Calculated properties

- Ca2Ni2Ge (calcium nickel germanide) (C2/c), (100) surface plane, 8.9 Å slab: PBEsol surface energy 1.0 J/m²
- Ca3Au2Ga7 intermetallic (C2/m): PBEsol density of states within about 0.4 eV of the Fermi level 0.355 states/eV per atom
- Zr3Mn2Au intermetallic (P4/mmm), (110) surface plane, 8.9 Å slab: HSE06 (remark: doubtful) work function 3.9 eV
- Fr2NaInF6 (francium sodium indium fluoride) (Fm-3m): r²SCAN formation energy -3.0 eV per atom
- MoP2 (molybdenum phosphide) (Cmc2_1), substitutional Ag impurity at the Mo site, site fraction 1/12: r²SCAN+SOC density of states within about 0.4 eV of the Fermi level 0.210 states/eV per atom
- CrRu2Sn intermetallic (R-3m), substitutional Fe impurity at the Cr site, site fraction 1/8: PBEsol spin polarisation near the Fermi level -0.55 %, net spin moment of the cell 2.299 μB, largest spin moment on one atom 3.152 μB
- MoB3 (molybdenum boride) (R-3m), substitutional Al impurity at the B site, site fraction 1/24: r²SCAN substitution energy 3.3 eV
- InSeO3F (001) (P-1), 13.1 Å slab: r²SCAN ionization potential 7.3 eV
- NiSe (nickel selenide) (P6_3/m): r²SCAN formation energy -0.3 eV per atom [experiment: NiSe (phase not stated): formation enthalpy = -14.1 kcal/mol (298 K)]
- MnFeRh4Al2 (P4/mmm), Zn substituting for Rh, 1 in 16: r²SCAN lattice constant a 4.238 Å, lattice constant c 5.995 Å, mean distance from the doped site to its 8 nearest neighbours 2.619 Å, change in volume per atom 0.189 %
- Ti3W4 intermetallic, film with its surfaces parallel to the (0001) planes, t_film ≈ 13 Å, surface ∥ parent {111}_cubic, outermost W → Re: optB86b-vdW work function 4.9 eV
- ordered Mg0.25Zn0.75Ge0.5Si0.5O3 (P1): r²SCAN mean electron effective mass 0.38 electron masses
- Ba2AuZn3 intermetallic (Fmmm), neutral vacant Ba site (next to 4 Au and 8 Zn), relative to the pure elements, supercell of 36 atoms: PBEsol formation energy 2.9 eV
- TiRuCoAl intermetallic (F-43m): PBEsol bulk modulus 217 GPa
- ZnPrSbO (P4/nmm): PBEsol lattice constant a 4.080 Å, lattice constant c 9.454 Å, density 7.261 g/cm³, mean distance to the nearest neighbour 2.513 Å, shortest distance between two atoms 2.327 Å [experiment: a = 4.176, c = 9.451 Å (powder, 293 K, X-ray diffraction)]
- MnPd10 intermetallic (C2/m), (001) surface plane, 5.9 Å slab: GAM (remark: doubtful) work function 4.7 eV
- ordered GaP0.875As0.125 (Cm): r²SCAN lattice constant a 16.88 Å, lattice constant b 3.874 Å, lattice constant c 12.85 Å
- Ag3AsO4 (P-43n), substitutional Cu impurity at the As site, site fraction 1/4: r²SCAN lattice constant a 6.094 Å, mean distance from the doped site to its 4 nearest neighbours 1.855 Å, change in volume per atom -2.224 %
- ordered GaSe0.5S0.5 (R3m), free-standing 2D crystal, 2L: LDA (remark: doubtful) ionization potential 5.6 eV
- PtAu3 intermetallic (P-6m2), (11-20) surface plane, 5.6 Å slab: LDA work function 5.4 eV
- Sc5TiAs6 (scandium titanium arsenide) (C2/m), (010) surface plane, 17.0 Å slab: HSE06 density of states within about 0.2 eV of the Fermi level 0.194 states/eV per atom
- Nb2TiC3 (niobium titanium carbide) (C2/m), neutral vacant C site (site 1 of 2), calculated in a cell of 36 atoms: PBEsol density of states within about 0.4 eV of the Fermi level 0.311 states/eV per atom
- CsTlO2 (cesium thallium oxide) (R-3m), (11-20) surface plane, 5.3 Å slab: HSE06 mean distance to the nearest neighbour 2.293 Å, distance between the film's outermost nuclei 4.522 Å, shortest distance between two atoms 1.992 Å
- V2MoS6 (vanadium molybdenum sulfide) (C2/m), free-standing 2D crystal, 1L nanosheet: r²SCAN+D3(BJ) work function 5.8 eV
- Ti2NiAl intermetallic (I4/mmm), neutral Al-on-Ni antisite, relative to the pure elements, supercell of 32 atoms: r²SCAN formation energy 0.7 eV
- MnFe4Co (P3m1): r²SCAN+rVV10 density of states within about 0.4 eV of the Fermi level 1.285 states/eV per atom
- ordered Hg0.75Zn0.25S0.5Se0.5 (Pmm2), substitutional As impurity at the Se site, site fraction 1/8: r²SCAN+D3(BJ) substitution energy 1.5 eV
- Ti3Se4 (titanium selenide) (P6_3/m), substitutional N impurity at the Se site (6-fold site), site fraction 1/16: HSE06 (remark: doubtful: the average over energy may be far from the value at the Fermi level itself, and can even change the other way) density of states within about 0.4 eV of the Fermi level 0.375 states/eV per atom
- Mg5ZnO6 (magnesium zinc oxide) (P-3m1), substitutional In impurity at the Zn site, site fraction 1/4: PBEsol substitution energy 2.2 eV
- Rb2Cu2HfTe4 (rubidium copper hafnium telluride) (C2/m): HSE06 formation energy -0.9 eV per atom
- Ga3PAs2 (Pm), neutral P interstitial, 24-atom cell, from the pure elements: PBEsol formation energy 3.0 eV
- Al2Cs2As2O9 (P-1), substitutional Sn impurity at the As site, site fraction 1/8: PBEsol net spin moment of the cell 0.999 μB, largest spin moment on one atom 0.581 μB